Computed values

Task: estimate the r²SCAN result for rhombohedral MgCdHg3S5 in R3m, rhombohedral.
Answer: atomic volume 25.2 Å³/atom

Task: estimate the PBEsol+U result for MgCdZn3Se5 in Imm2.
Answer: electron effective mass m* 0.11 m0

Task: estimate the r²SCAN result for monoclinic PbTiO3 in P21/m, monoclinic.
Answer: atomic volume 15.3 Å³/atom
In experiments on PbTiO3 (P4mm), the volume is 12.68 Å³/atom (298 K, diffraction).

Q: What does PET-MAD-S 1.6 (machine-learned potential) give for Pb4CdS5 in R-3m?
A: The formation energy is -0.71 eV per atom.

Task: estimate the HSE12s result for tetragonal TiRhAg2Al8 in P422, tetragonal (in the TiRhCu2Al8 lattice).
Answer: computed electronic band gap 0.00 eV

Task: estimate the GGA-PBEsol result for Hf3Si2 in P4/mbm (+0.5% biaxial strain in the (001) plane).
Answer: lowest optical-branch frequency at the BZ center (negative for an imaginary mode) 97.47 1/cm

Task: estimate the r²SCAN result for AgGaGeSe4 in I-4 (+2.4% uniaxial strain along [100], other dimensions held).
Answer: static dielectric constant 10.2

Task: estimate the TM result for GaAlN2 in P3m1.
Answer: energy relative to the R3m phase -8.99 meV atom⁻¹

Q: What does r²SCAN+D3(BJ) give for Zr3Ti3Te4 in Amm2 (remark: doubtful)?
A: The density of states within about 0.2 eV of the Fermi energy is 0.456 states/eV per atom.

Q: What does HSE give for orthorhombic Sc6Ir3Ni2Pd in Cmmm, orthorhombic?
A: The computed electronic band gap is 0.00 eV.

Task: estimate the revPBE0 result for trigonal BaCu2GeS4 in P3121, trigonal ((0001) plane strained biaxially by +1.6%).
Answer: computed Eg^dir 3.149 eV
Experiment gives unstrained BaCu2GeS4 (P3121) a band gap of 2.47 eV (powder).

Q: What does r²SCAN give for monoclinic Co2NiSi3P6 in C2, monoclinic?
A: The density of states within about 0.4 eV of the Fermi energy is 0.461 states/eV per atom.

Task: estimate the r²SCAN result for orthorhombic Ga2AlSb3 in C2221, orthorhombic.
Answer: lattice parameter along the a axis 6.148 Å, length of lattice vector b 18.45 Å, c-axis lattice parameter 6.149 Å, crystal density 5.065 g/cm3 and mean nearest-neighbour distance 2.659 Å

Q: What does RS-DDH give for tetragonal Cu3In3SiSe8 in P-4, tetragonal (in the Cu3Ga3SiSe8 lattice)?
A: The computed Eg^dir is 1.508 eV.

Task: estimate the MACE-MPA-0 (machine-learned potential) result for cubic MgLa3N in Pm-3m, cubic.
Answer: incompressibility 48 GPa

Q: What does GGA-PBEsol give for cubic Sr2OsH6 in Fm-3m, cubic?
A: The formation energy is -0.63 eV per atom.

Task: estimate the TM result for rhombohedral Mg2NiAu3 in R-3m, rhombohedral.
Answer: atomic volume 17.2 Å³/atom

Task: estimate the r²SCAN result for tetragonal Sr2CdMoO6 in I4/m, tetragonal.
Answer: atomic volume 13.6 Å³/atom

Task: estimate the rev-vdW-DF2 result for TaNbMn2 in P4/mmm (on the lattice of HfNbMn2) (remark: doubtful).
Answer: ⟨vF⟩ 4.436 10⁵ m/s

Task: estimate the GGA-PBEsol result for tetragonal Mn2PtGe in P4/mmm, tetragonal.
Answer: atomic volume 13.1 Å³/atom

Task: estimate the PET-OMAD-S (machine-learned potential) result for trigonal Ga5Al3P5As3 in P3m1, trigonal.
Answer: lattice thermal conductivity at 300 K, averaged over x, y and z 27.82 W m-1 K-1, phonon thermal conductivity κph in the plane normal to c at 300 K 33.24 W m-1 K-1, lattice thermal conductivity κL along c at 300 K 17.00 W m-1 K-1 and lattice thermal conductivity (κxx + κyy + κzz)/3 at 300 K with one isotope per element 28.36 W m-1 K-1

Q: What does GGA-PBEsol give for tetragonal Y10CuAu in I4/mmm, tetragonal (in the La10CuAu lattice)?
A: The density of states within about 0.4 eV of the Fermi energy is 1.555 states/eV per atom.

Q: What does DFT-LDA give for monoclinic CuAl2Se3I in Cm, monoclinic?
A: The formation energy is -0.75 eV per atom.

Q: What does DFT-LDA give for BeZnI4 in I222?
A: The electron effective mass m* is 0.91 m0.

Task: estimate the HSE result for Hf2RuCu in Fm-3m (-1.6% uniaxial strain along [110]).
Answer: atomic volume 16.9 Å³/atom

Task: estimate the r²SCAN+D3(BJ) result for hexagonal MgPdO3 in P6322, hexagonal.
Answer: static dielectric constant 11.7

Task: estimate the GGA-PBEsol result for hexagonal Ga3P2As in P63mc, hexagonal.
Answer: atomic volume 20.9 Å³/atom

Task: estimate the PET-MAD-S 1.6 (machine-learned potential) result for cubic LiAg3 in Pm-3m, cubic (remark: without LO-TO splitting).
Answer: ω_max(Γ) 301 1/cm

Task: estimate the r²SCAN result for Ba3Lu4O9 in R32 (+2% biaxial strain in the (0001) plane, other dimensions held).
Answer: computed Eg^dir 3.500 eV
Experimentally, unstrained Ba3Lu4O9 (R3) has a band gap of 5.64 eV (powder, diffuse reflectance).

Task: estimate the r²SCAN+SOC result for tetragonal TaNbWMo in I4/mmm, tetragonal ((001) plane strained biaxially by -1%).
Answer: atomic volume 16.5 Å³/atom

Task: estimate the GGA-PBEsol result for tetragonal RbCsMgBrCl3 in I4mm, tetragonal ((001) plane strained biaxially by +2%).
Answer: computed electronic band gap 4.44 eV

Task: estimate the r²SCAN+D3(BJ) result for ScAs3Se6 in R3m.
Answer: electron effective mass m* 0.19 m0